Calculated properties

Task: estimate the DFT (r2SCAN) result for Mo2FeB2 (space group P4/mbm).
Answer: E_form -0.45 eV atom⁻¹

Task: estimate the DFT (r2SCAN) result for Sc3AgS (space group Pnma).
Answer: E_form -0.95 eV atom⁻¹

Task: estimate the DFT (r2SCAN) result for V5InC2 (space group Immm).
Answer: E_form -0.34 eV atom⁻¹

Task: estimate the DFT (r2SCAN) result for K2AsH (space group Cmcm).
Answer: E_form -0.49 eV atom⁻¹

Task: estimate the r2SCAN+U+rVV10 result for TbFeO3 (space group Pnma).
Answer: E_form -2.91 eV atom⁻¹
Experimentally, TbFeO3 (Pnma) has a formation enthalpy of -1384 kJ/mol (compiled experimental thermochemistry).

Q: What does r2SCAN+rVV10 give for Mg3TeO6 (space group R-3)?
A: The E_form is -2.42 eV atom⁻¹.

Task: estimate the DFT (r2SCAN) result for Ge12Si52C (space group Cmm2) (NSP calculation).
Answer: E_form 0.06 eV atom⁻¹

Task: estimate the DFT (r2SCAN) result for CeCr2B6 (space group Immm).
Answer: E_form -0.58 eV atom⁻¹

Task: estimate the DFT (r2SCAN) result for Ti3P (space group Cmcm).
Answer: E_form -0.90 eV atom⁻¹

Q: What does DFT (r2SCAN) give for Zr4Ta2C5 (space group C2/m)?
A: The E_form is -0.92 eV atom⁻¹.

Q: What does r2SCAN+U give for RuW7Si16O48 (space group C2)?
A: The E_form is -2.62 eV atom⁻¹.

Task: estimate the SCAN result for MgMo2O7 (space group P2_1/c).
Answer: E_form -2.33 eV atom⁻¹

Task: estimate the r2SCAN+rVV10 result for GdSiI (space group P-3m1).
Answer: E_form -1.16 eV atom⁻¹

Task: estimate the DFT (r2SCAN) result for Be15Sn16BP32 (space group P-4).
Answer: E_form -0.26 eV atom⁻¹

Q: What does DFT (r2SCAN) give for MnFe3Al4 (space group P4/mmm)?
A: The E_form is -0.28 eV atom⁻¹.

Task: estimate the DFT (r2SCAN) result for Fe5Co4Ge (space group C2/m).
Answer: E_form -0.18 eV atom⁻¹

Task: estimate the r2SCAN+rVV10 result for Ag2SnTe3 (space group Imm2).
Answer: E_form -0.12 eV atom⁻¹

Q: What does DFT (r2SCAN) give for Ca8TaNb7O24(O2)4 (space group P1)?
A: The E_form is -2.88 eV atom⁻¹.

Q: What does r2SCAN+rVV10 give for AgAuGa2Te2Se2 (space group C2)?
A: The E_form is -0.33 eV atom⁻¹.

Task: estimate the r2SCAN+D4 result for TiMo7S16 (space group Cm).
Answer: E_form -1.02 eV atom⁻¹

Q: What does DFT (r2SCAN) give for cubic Sr2Si (space group Fm-3m)?
A: The E_form is -0.46 eV atom⁻¹.
In the lab, Sr2Si (Pnma) shows a formation enthalpy of -119.1 kJ/mol (powder, 298 K, Knudsen effusion mass spectrometry and weight loss).

Q: What does hybrid DFT (HSE06) give for RbCr3O8 (space group C2/m)?
A: The E_form is -1.77 eV atom⁻¹.

Q: What does DFT (r2SCAN) give for Ba5SrTa36O96 (space group C2)?
A: The E_form is -3.16 eV atom⁻¹.

Q: What does DFT (r2SCAN) give for ErZn12 (space group I4/mmm)?
A: The E_form is -0.21 eV atom⁻¹.

Task: estimate the r2SCAN+rVV10 result for Ca3CuAg (space group Pmc2_1).
Answer: E_form -0.13 eV atom⁻¹

Q: What does DFT (r2SCAN) give for Mn5Rh2 (space group C2/m)?
A: The E_form is -0.34 eV atom⁻¹.

Q: What does DFT (r2SCAN) give for Er3Co11B4 (space group P6/mmm)?
A: The E_form is -0.32 eV atom⁻¹.

Task: estimate the r2SCAN+rVV10 result for Cs4TlBi3 (space group P21/c).
Answer: E_form -0.48 eV atom⁻¹

Q: What does r2SCAN+rVV10 give for CsUVO6 (space group P21/c)?
A: The E_form is -2.96 eV atom⁻¹.

Q: What does DFT (r2SCAN) give for hexagonal GeSb4Te7?
A: The E_form is -0.11 eV atom⁻¹.
Measurements on it find a formation enthalpy of -135.32 kJ/mol (layered tetradymite-like, 298 K, silver-saturated, extrapolated from 455-505 K, EMF of galvanic cells).

Task: estimate the hybrid DFT (HSE06) result for MgIrO4 (space group P2_1/c).
Answer: E_form -1.22 eV atom⁻¹

Task: estimate the DFT (r2SCAN) result for FeAl31O48 (space group R3).
Answer: E_form -3.25 eV atom⁻¹